La4Co2InGe4 (C2/m)
functional: PBE
heat of formation: -0.7 eV/atom

hexagonal PtPb
functional: r2SCAN
density: 14.89 g/cc
average nearest-neighbor distance: 2.808 Å
a-axis lattice constant: 4.333 Å
unit-cell parameter c: 5.517 Å
mean distance between the lead site and the 6 closest atoms: 2.857 Å
lab value: a = 4.25, c = 5.46 Å (NiAs type (B8))

IrAl3 (R-3m), -2.4% uniaxial strain along [1-100], other dimensions held
functional: LAK
remark: doubtful
mean carrier speed at the Fermi energy: 7.018 10⁵ m/s

Bi3SbTe6 (Cm), +1% biaxial strain in the (100) plane
functional: PBE+D3(BJ)
remark: doubtful: the gap is so narrow that the bands may be crossed or inverted
calculated Eg: 0.1 eV

Al4Se3Te3 (P2/m), +1.5% biaxial strain in the (001) plane
functional: PBE+D3(BJ)
cell volume per atom: 24 Å³ per atom

InAlPAs (Pmm2), -0.5% uniaxial strain along [001]
functional: PBEsol
strain-induced change in total energy: 0.114 meV atom⁻¹
applied uniaxial stress (σ > 0 for tension): -0.298 GPa

CrVO4 (Cmmm), started as P2/m
functional: PBE
cell volume per atom: 10 Å³ per atom
lab value: CrVO4 (Cmcm): volume = 11.38 Å³/atom (diffraction)

TmNi4As2 (P42/mnm)
functional: PBE
heat of formation: -0.6 eV/atom

ordered BaZr0.5Ti0.5O3 (P4/mmm), +2% uniaxial strain along [001]
functional: r2SCAN
strain-induced change in total energy: 4.414 meV atom⁻¹
applied uniaxial stress (σ > 0 for tension): 4.968 GPa

Ni2In-type Rb2S (P63/mmc)
functional: PW91
cell volume per atom: 34 Å³ per atom
lab value: Rb2S (Fm-3m): volume = 37.31 Å³/atom (diffraction)

ordered W0.5Mo0.5S2 (R3m)
functional: PBE+D3(BJ)
a-axis lattice constant: 3.154 Å
unit-cell parameter c: 36.07 Å
density: 6.539 g/cc
average nearest-neighbor distance: 2.403 Å
minimum first-shell coordination distance d_min of S: 2.399 Å
first-shell S bond distance (max.): 2.407 Å

Sc3BSn (Pm-3m), -1% uniaxial strain along [111]
functional: PBEsol
a-axis lattice constant: 4.591 Å
density: 4.536 g/cc
average nearest-neighbor distance: 2.483 Å
minimum first-shell coordination distance d_min of B: 2.296 Å
first-shell B bond distance (max.): 2.296 Å
average strain perpendicular to the loading direction: 0.216 %
lab value: unstrained Sc3BSn (Pm-3m): a = 4.571 Å (diffraction)

PbZrO3 (P4mm), +2.4% biaxial strain in the (100) plane
functional: PBEsol
remark: doubtful
orientationally averaged effective hole mass (harmonic average): 0.557 m0

B1 CsBr
functional: MACE-MPA-0+D3(BJ) (machine-learned potential)
cell volume per atom: 47 Å³ per atom

Pb2SnTiO6 (P4mm)
functional: PBE
electron effective mass: 0.46 m0

ordered Hf0.375Ti0.625Si (Pmm2), at 20 GPa
functional: r²SCAN+rVV10
density of states within about 0.4 eV of the Fermi energy: 0.431 states/eV per atom

Cd4ZnTe5 (Imm2), -3% biaxial strain in the (001) plane
functional: HSE06@PBE
calculated Eg^dir: 1.407 eV
lab value: Cd0.8Zn0.2Te (alloy, F-43m): optical gap = 1.57 eV (300 K, transmission cut-on energy, optical transmission)

Hf2Si2PI (P4mm)
functional: PBEsol
heat of formation: -0.8 eV/atom

Na2H6SnO6, atomically thin sheet
functional: PBEsol
remark: doubtful
orientationally averaged effective hole mass (harmonic average): 2.601 m0

Mn3ZnN (Pm-3m), -3% biaxial strain in the (001) plane
functional: PBEsol
magnetic moment per atom: 0.7 μ_B/atom

RuPd (P4/mmm)
functional: PBEsol
lowest zone-center optical phonon frequency (negative if imaginary): 164.8 1/cm

Hf2Cr3Ru (P63/mmc)
functional: PBE
magnetic moment per atom: 0.0 μ_B/atom

VPtS4 (P2/m)
functional: LDA
magnetic moment per atom: 0.2 μ_B/atom

Cu2H2OS (Pm), +1.6% biaxial strain in the (001) plane
functional: PBE
strain-induced change in total energy: 0.842 meV atom⁻¹
average in-plane stress (tensile positive): 0.775 GPa

defect chalcopyrite CdGa2Te4 (I-4), -1% biaxial strain in the (100) plane
functional: PBEsol
remark: doubtful
electron effective mass: 0.30 m0

Pt2CdSe3 (P-3m1)
functional: PBEsol
heat of formation: -0.4 eV/atom

rhombohedral Cr2Se3, -1.2% biaxial strain in the (0001) plane
functional: PBE
a-axis lattice constant: 6.268 Å
unit-cell parameter c: 17.80 Å
density: 5.607 g/cc
average nearest-neighbor distance: 2.513 Å
minimum first-shell coordination distance d_min of Cr: 2.507 Å
first-shell Cr bond distance (max.): 2.565 Å
lab value: unstrained Cr2Se3 (M (monoclinic, I2/m), C2/m): density = 5.84 g/cm³ (X-ray density); unstrained Cr2Se3 (R-3): a = 6.25, c = 17.28 Å (diffraction)

TiHfSi (P63/mmc)
functional: SCAN
remark: doubtful
density of states within about 0.2 eV of the Fermi energy: 0.294 states/eV per atom

GaAlNP (R3m)
functional: PBE
B0: 101 GPa

CsBaSb4 (Pm), -1% biaxial strain in the (100) plane
functional: PBE
density of states within about 0.2 eV of the Fermi energy: 0.287 states/eV per atom
strain-induced change in total energy: 0.827 meV atom⁻¹
average in-plane stress (tensile positive): -0.339 GPa

YAlO3 (Imma)
functional: HSE06@PBE
calculated Eg: 6.3 eV

K2BaSi4 (Ima2)
functional: HSE03
calculated Eg: 1.5 eV